{"formula": "ThCuKSe3", "sg": "Cmcm, No. 63", "xc": "r²SCAN", "average volume per atom [Å³ per atom]": 27.9}
{"formula": "PbCa3H2", "sg": "Cmcm, No. 63", "xc": "PBE", "average volume per atom [Å³ per atom]": 22.6, "measured": "volume = 22.45 Å³/atom (296 K, diffraction)"}
{"formula": "MnCs5O4", "sg": "P-1, No. 2", "xc": "r²SCAN", "average volume per atom [Å³ per atom]": 26.3}
{"formula": "YLiS2", "sg": "P4/mmm, No. 123", "xc": "HSE06", "average volume per atom [Å³ per atom]": 20.1}